Calculations on 8H-SiC (No. 186) (P63mc symmetry prior to optimization) with GGA-PBEsol yield a computed bandgap energy of 1.7 eV. In experiments on it, the band gap is 2.86 eV (8H, indirect, exciton gap). With GGA-PBE, we obtain for RuCoNi2 (Cc) (+1.2% uniaxial strain along [100]) a density of states within about 0.2 eV of the Fermi energy of 1.448 states/eV per atom, a spin polarization near the Fermi level of -32.44 %, a largest on-site spin moment of 1.631 μ_B, a ΔE vs. the undeformed cell of 1.318 meV per atom and a stress along the uniaxial loading direction (positive for tension) of 3.187 GPa. Calculations on antiperovskite MgCNi<sub>3</sub> (-2.4% biaxial strain parallel to (001)) with LDA yield a density of states within about 0.2 eV of the Fermi energy of 0.799 states/eV per atom, a ΔE vs. the undeformed cell of 17.61 meV per atom and a mean in-plane stress (negative in compression) of -11.76 GPa. With GGA-PBE, we obtain for Al1 As1 B1 Sb1 (No. 160) a transverse acoustic velocity v<sub>T</sub> in polycrystalline form of 3.396 km/s and a Debye temperature from elastic wave velocities of 404.2 K. Calculations on Eu2 Ni2 Sn1 (No. 127) with PBE+U yield an atomic volume of 22 A^3/atom. With GGA-PBE, we obtain for fcc Co an atomic volume of 11 A^3/atom. When Co (Fm-3m) is measured, the volume is 11.13 Å³/atom (291 K, diffraction). Calculations on Ag3 Sb1 (No. 187) (+2% biaxial strain parallel to (0001)) with GGA-PBEsol yield a perpendicular strain ε<sub>⊥</sub> along the (0001) normal of -2.072 %. With LDA, we obtain for Bi2 Ca1 Mg2 (No. 164) ([0001] axis strained uniaxially by +1.5%) an atomic volume of 29 A^3/atom. Measurements on unstrained Bi2 Ca1 Mg2 (P-3m1) find a volume of 29.57 Å³/atom (173 K, diffraction).